{"compound": "Mo2ZrVSe8", "space_group": "Pmm2", "method": "HSE06+D3(BJ)", "calculated band-gap energy [eV]": 0.00}
{"compound": "Al4As3Sb", "space_group": "P-4m2", "method": "MACE-MPA-0+D3(BJ) (machine-learned potential)", "V/N [Å³ per atom]": 24.0}
{"compound": "MgVBr6", "space_group": "R-3", "system": "+3% biaxial strain in the (0001) plane, other dimensions held", "method": "r2SCAN meta-GGA", "average nearest-neighbor distance [Å]": 2.531, "shortest Mg–neighbor distance in the first coordination shell [Å]": 2.706, "distance from magnesium to the furthest atom in its first coordination sphere [Å]": 2.706}
{"compound": "HfAl8", "space_group": "I4/mmm", "method": "HISS", "DOS near EF (about ±0.2 eV) [states/eV per atom]": 0.389}
{"compound": "GeSSe", "space_group": "I212121", "method": "r2SCAN meta-GGA", "volumetric mass density [g/cm^3]": 3.887, "average nearest-neighbor distance [Å]": 2.279, "cell length a [Å]": 5.707, "unit cell dimension b [Å]": 5.915, "lattice constant c [Å]": 9.296, "average Ge-site bond length (4 nearest neighbors) [Å]": 2.300, "observed": "GeSSe (β): density = 3.6 g/cm³ (after shock compression)"}
{"compound": "Au2CuIn2", "space_group": "C2/m", "method": "PET-OMat-S (machine-learned potential)", "remark": "doubtful: it relaxed to a cell whose proportions differ from the given one's by over 8%", "min. optical phonon freq. at Γ (imag. as negative) [1/cm]": 35.00}
{"compound": "TaMnNi6", "space_group": "P4/mmm", "method": "DFT (PBEsol)", "bulk modulus [GPa]": 225}
{"compound": "GaAlB2As4", "space_group": "Imm2", "method": "PET-OMat-S (machine-learned potential)", "polycrystalline longitudinal sound velocity [km s⁻¹]": 5.776, "speed of sound (shear waves, polycrystal) [km s⁻¹]": 3.374, "θD^el [K]": 419.1}
{"compound": "Mn3Ge", "space_group": "P63/mmc", "system": "+1.6% uniaxial strain along [1-100]", "method": "DFT (PBEsol)", "DOS near EF (about ±0.2 eV) [states/eV per atom]": 1.241, "spin polarization P close to the Fermi level [%]": 48.29, "highest spin magnetic moment among all atomic sites [μ_B]": 1.458, "strain energy [meV per atom]": 1.949, "σ (uniaxial, tension positive) [GPa]": 3.499, "observed": "Mn3Ge (P63/mmc): ordered moment = 2.5 μB (for Mn, roughly, at 100 K, by neutron diffraction, on a powder)"}
{"compound": "Nb8Mn", "space_group": "I4/mmm", "method": "MACE-MPA-0 (machine-learned potential)", "G_Hill [GPa]": 37.17, "Young's modulus (Voigt–Reuss–Hill average) [GPa]": 104.3, "single-crystal elastic constant C11 [GPa]": 291.8, "single-crystal elastic constant C12 [GPa]": 129.6, "single-crystal elastic constant C13 [GPa]": 125.4, "single-crystal elastic constant C33 [GPa]": 269.1}
{"compound": "inverse spinel Mg2TiO4", "space_group": "Imma", "system": "+3% biaxial strain in the (010) plane", "method": "r2SCAN meta-GGA", "remark": "doubtful", "directionally averaged hole effective mass (harmonic mean) [mₑ]": 1.281}
{"compound": "Hf2S3Te", "space_group": "P3m1", "method": "HSE06 hybrid DFT", "calculated band-gap energy [eV]": 0.00}
{"compound": "LaFeSi", "space_group": "P4/nmm", "method": "DFT (PBEsol)", "volumetric mass density [g/cm^3]": 6.435, "average nearest-neighbor distance [Å]": 2.531, "cell length a [Å]": 4.050, "lattice constant c [Å]": 7.012, "average Fe-site bond length (4 nearest neighbors) [Å]": 2.305, "observed": "a = 4.11, c = 7.16 Å (tetragonal layered 111-type, powder X-ray diffraction)"}
{"compound": "KNiSO4", "space_group": "C2/m", "method": "PBE+U", "enthalpy of formation [eV per atom]": -1.55}
{"compound": "Rh7Cd", "space_group": "Fm-3m", "method": "HSE06 hybrid DFT", "V/N [Å³ per atom]": 14.1}
{"compound": "Cu2Pb2PBi3", "space_group": "C2", "method": "WC", "calculated band-gap energy [eV]": 0.00}
{"compound": "Co7Pd2", "space_group": "P-62m", "method": "MGGAC", "total magnetic moment per atom [μB/atom]": 1.53}
{"compound": "La6SiPb2", "space_group": "Amm2", "method": "vdW-DF3-opt2", "DOS near EF (about ±0.2 eV) [states/eV per atom]": 0.980}
{"compound": "Na3AsS4", "space_group": "Pmn21", "system": "on the lattice of Ag3AsS4", "method": "HSE06 hybrid DFT", "calculated band-gap energy [eV]": 3.08}
{"compound": "CoPt2", "space_group": "I4/mmm", "system": "-1% biaxial strain in the (001) plane", "method": "MACE-MPA-0 (machine-learned potential)", "V/N [Å³ per atom]": 14.2}
{"compound": "C6H12", "space_group": "P21/c", "system": "at 2 GPa", "method": "r²SCAN+D3(BJ)", "electron band mass [mₑ]": 1.35}
{"compound": "BaYPdNiO5", "space_group": "P4mm", "system": "at 7.5 GPa", "method": "r2SCAN meta-GGA", "cell length a [Å]": 3.874, "lattice constant c [Å]": 7.333, "volumetric mass density [g/cm^3]": 7.113, "average nearest-neighbor distance [Å]": 2.071, "shortest Ba–neighbor distance in the first coordination shell [Å]": 2.741, "distance from barium to the furthest atom in its first coordination sphere [Å]": 2.928}
{"compound": "NbC", "space_group": "F-43m", "method": "PET-MAD-S 1.6 (machine-learned potential)", "V/N [Å³ per atom]": 14.1, "observed": "NbC (Fm-3m): volume = 11.16 Å³/atom (diffraction)"}
{"compound": "PbGe2SSe2", "space_group": "P3m1", "method": "PET-OMat-S (machine-learned potential)", "enthalpy of formation [eV per atom]": -0.31}
{"compound": "KBaAs", "space_group": "F-43m", "method": "HSE06 hybrid DFT", "V/N [Å³ per atom]": 39.7}
{"compound": "SrCo2GeP", "space_group": "Fmm2", "system": "I4mm order", "method": "DFT-LDA", "DOS near EF (about ±0.4 eV) [states/eV per atom]": 0.653}
{"compound": "WCrNi", "space_group": "Imma", "method": "r2SCAN meta-GGA", "cell length a [Å]": 4.567, "unit cell dimension b [Å]": 4.764, "lattice constant c [Å]": 6.827, "volumetric mass density [g/cm^3]": 13.17, "average nearest-neighbor distance [Å]": 2.460, "shortest Cr–neighbor distance in the first coordination shell [Å]": 2.284}
{"compound": "Ca3Mg2Cu2P4", "space_group": "P-3m1", "method": "MACE-MPA-0+D3(BJ) (machine-learned potential)", "single-crystal elastic constant C44 [GPa]": 54.47, "polycrystalline Poisson's ratio ν (Hill average)": 0.225, "polycrystalline longitudinal sound velocity [km s⁻¹]": 6.572, "speed of sound (shear waves, polycrystal) [km s⁻¹]": 3.915, "θD^el [K]": 485.0}
{"compound": "Ti3Co2Cu", "space_group": "P4/mmm", "method": "r2SCAN meta-GGA", "DOS near EF (about ±0.2 eV) [states/eV per atom]": 1.161}
{"compound": "Zr2IrRu3", "space_group": "R-3m", "method": "HSE06 hybrid DFT", "remark": "doubtful: the average over energy may be far from the value at the Fermi level itself, and can even change the other way", "DOS near EF (about ±0.2 eV) [states/eV per atom]": 0.591}
{"compound": "InOBr", "space_group": "Pmmn", "system": "on the lattice of TlOBr", "method": "HSE06+D3(BJ)", "calculated minimum direct band gap [eV]": 3.398}
{"compound": "ZnSe", "space_group": "Fm-3m", "system": "at 2 GPa", "method": "DFT (PBEsol)", "DOS near EF (about ±0.2 eV) [states/eV per atom]": 0.341, "average vF [10⁵ m/s]": 5.012}